compound; space group; system; theory; result; lab value
NiAl2(114); I4/mmm; no spin; r2SCAN meta-GGA; work function 4.64 eV; -
Ba2CuWO6; I4/mmm; (101) surface; r2SCAN meta-GGA; surface energy 0.87 J/m2; -
FeB-type hafnium monosilicide; -; indium dissolved at low concentration; GGA-PBEsol; "heat of solution of In 1.10 eV; heat of solution of In at saturation 1.10 eV; change of volume by one atom of In 10.3 Å³"; -
Pd2AgGa(102); P4/mmm; -; r2SCAN meta-GGA; surface energy 1.23 J/m2; -
Mn16PtCr7O32; P-1; -; HSE06 hybrid DFT; energy of formation -2.03 eV/atom; -
ordered Mg0.75Cd0.25Te; P-43m; -; HSE06 hybrid DFT; computed least direct gap 2.76 eV; Mg0.75Cd0.25Te (alloy, F-43m): band gap = 2.8 eV (film)
Ca8N5; F-43m; -; r²SCAN+rVV10; volume 20.2 Å³/atom; -
ZrCoGe; Pnma; -; r2SCAN meta-GGA; "largest atomic moment 1.18 μB; magnetisation 0.00 T; size of the spin polarisation at Fermi level 0.00 %; lead of parallel spins over the best other order -10 meV per magnetic atom"; -
Zn15Hf16TiO48; P1; -; r2SCAN meta-GGA; "density 8.21 g/cm³; energy above competing phases 94 meV/atom; cohesive energy 6.20 eV/atom"; -
arsenic monosulfide; Pbcn; Na_i; the study of a defect (r²SCAN+rVV10, against HSE06's band edges); "defect's formation energy in mid-gap, under the growth that favours it 1.64 eV; interstitial's formation energy in mid-gap, from its element -0.62 eV"; -
Si28BC3; I-43m; -; B3LYP; volume 17.9 Å³/atom; -
BaTa6O16; Amm2; V on Ta's site; r²SCAN, against HSE06's band edges; "defect's donor level, below the conduction-band bottom 3.32 eV; defect's acceptor level, above the valence-band top 1.92 eV; defect's deepest level, from the nearer band edge 1.78 eV"; -